Calculated properties

formula & space group & case & method & remark & result & experimental value \\
\hline
Au & Fm$\bar{3}$m & - & rSCAN & - & atomic volume 17.7 Å^3/atom & volume = 16.96 Å³/atom (diffraction) \\
Cd2PI & R3m & -1.5% biaxial strain in the (0001) plane, other dimensions held & PET-OMat-S+D3(BJ) (machine-learned potential) & without LO-TO splitting & maximum zone-center phonon frequency (no LO-TO splitting) 298 cm⁻¹ & - \\
Y$_2$PtSnO$_6$ & R$\bar{3}$ & - & LAK & - & DOS near E$_F$ (about ±0.2 eV) 0.571 states/eV per atom & - \\
GeSnO$_4$ & Cmmm & - & rigid-ion Morse (force field) & without LO-TO splitting & maximum zone-center phonon frequency (no LO-TO splitting) 917 cm⁻¹ & - \\
GeSiO4 & C2 & +1.6% biaxial strain in the (001) plane & GGA-PBEsol & - & energy relative to the unstrained structure 1.179 meV atom⁻¹; average in-plane normal stress (+ tensile, − compressive) 1.022 GPa & - \\
Cd2Zn2Se3Te & Pmm2 & +2.4% shear strain between [001] and [010] & Stillinger-Weber (force field) & - & energy relative to the unstrained structure 1.646 meV atom⁻¹; shear component of the stress tensor 0.823 GPa & - \\
Sb$_2$Te$_3$ & - & isolated sheet & PBE+D3(BJ) & doubtful & m$_h$* (harmonic average over directions) 0.579 m_0 & - \\
Ag$_2$CuSn & Pmm2 & at 15 GPa & GGA-PBE & - & DOS near E$_F$ (about ±0.2 eV) 0.239 states/eV per atom & - \\
InGaS$_2$ & P$\bar{3}$m1 & - & LDA & - & m$_h$* (harmonic average over directions) 0.269 m_0 & - \\
LiInS2 & P3m1 & - & GW (G0W0 from PBE) & - & theoretical energy band gap 1.95 eV & LiInS2 (orthorhombic wurtzite-type (beta-NaFeO2 type), Pna21): band gap = 3.72 eV (single crystal, 80 K, optical absorption edge) \\
Ag$_2$CrTa$_6$O$_{18}$ & C2/m & - & PBE+U & - & atomic volume 15.3 Å^3/atom & - \\
MoSSe & Cm & +1% biaxial strain in the (100) plane & PBE+D3(BJ) & - & electron effective mass 0.69 m_0 & - \\
SnSb$_2$Te$_4$ & - & isolated sheet & GGA-PBEsol & - & average two-dimensional elastic modulus E$_{2D}$ 77.99 N/m & - \\
Pb2SrCaTi4O12 & I4/mmm & - & GGA-PBE & doubtful: it includes the strain energy of another functional's geometry & formation energy from the elements -2.66 eV/atom & - \\
GeSi2O6 & C2 & +1.5% uniaxial strain along [001] & HSE06@PBE & - & theoretical minimum vertical band gap 6.656 eV & - \\
NaSr$_2$LaTi$_4$O$_{12}$ & P$\bar{4}$2m & -0.8% biaxial strain in the (001) plane & revPBE+U & - & energy relative to the unstrained structure 1.345 meV atom⁻¹; average in-plane normal stress (+ tensile, − compressive) -2.237 GPa & - \\
GaAlAsSb & R3m & -2% biaxial strain in the (0001) plane & HSE06@PBE & doubtful: the step to a band edge, which was taken from another method's bands, may not hold here & theoretical minimum vertical band gap 0.925 eV & - \\
zinc-blende ZnSe & F$\bar{4}$3m & -1.5% biaxial strain in the (001) plane & GGA-PBE & - & softest optical mode frequency at q = 0 (negative if unstable) 198.8 cm⁻¹ & - \\
ZnTe & F$\bar{4}$3m & -0.5% biaxial strain in the (001) plane & bond-order (force field) & - & atomic volume 27.3 Å^3/atom & unstrained ZnTe (F-43m): volume = 28.08 Å³/atom (diffraction) \\
SrCdSnH$_2$ & P3m1 & - & r²SCAN & - & elastic modulus C$_{44}$ 27.06 GPa & - \\
InAlO$_3$ & R32 & -1.2% biaxial strain in the (10-10) plane & GGA-PBE & - & electron effective mass 0.26 m_0 & - \\
Al$_4$N$_3$P & P3m1 & - & PET-OMat-S (machine-learned potential) & - & bulk modulus B$_0$ 142 GPa & - \\
rhombohedral AgBiSe$_2$ & - & - & HSE06@PBE & - & theoretical energy band gap 0.73 eV & AgBiSe2 (P-3m1): band gap = 0.6 eV (at an unstated temperature) \\
HfVW$_2$Si$_4$ & Pmm2 & - & GGA-PBE & - & DOS near E$_F$ (about ±0.2 eV) 0.559 states/eV per atom & - \\
Rb$_4$HCl$_3$ & I4/mmm & - & GGA-PBEsol & - & formation energy from the elements -1.53 eV/atom & - \\
MnCoSb$_2$As$_2$ & Pm & +1.8% shear strain between [010] and [001] & GGA-PBE & - & mean NN distance 2.440 angstrom; shortest Co–X distance (X in the first shell) 2.359 angstrom; distance from Co to its farthest first-shell neighbor 2.585 angstrom & - \\
RhCo$_6$Ni$_5$ & P3m1 & -0.8% uniaxial strain along [0001] & GGA-PBE & - & DOS near E$_F$ (about ±0.4 eV) 1.165 states/eV per atom; spin polarization near the Fermi level -58.35 %; maximum site-projected spin moment 1.758 Bohr magnetons; energy relative to the unstrained structure 0.699 meV atom⁻¹; uniaxial stress σ (positive in tension) -2.658 GPa & - \\
Si$_6$Ge$_3$CSn$_2$ & P1 & +2% biaxial strain in the (010) plane & GGA-PBEsol & - & energy relative to the unstrained structure 8.370 meV atom⁻¹; average in-plane normal stress (+ tensile, − compressive) 3.068 GPa & - \\
CuPt-ordered InGaSb2 & R3m & - & CHGNet 0.3.0 (machine-learned potential) & without LO-TO splitting & maximum zone-center phonon frequency (no LO-TO splitting) 147 cm⁻¹ & - \\
LiInO$_2$ & P4/nmm & -0.75% biaxial strain in the (001) plane & LDA & - & energy relative to the unstrained structure 0.750 meV atom⁻¹; average in-plane normal stress (+ tensile, − compressive) -1.473 GPa & - \\
hexagonal K$_3$Sb & - & at 4.5 GPa & vdW-DF-cx & without LO-TO splitting & maximum zone-center phonon frequency (no LO-TO splitting) 182 cm⁻¹ & - \\
Sc$_2$InN$_3$ & P$\bar{3}$m1 & +1% uniaxial strain along [0001] & r²SCAN & - & theoretical energy band gap 1.35 eV & - \\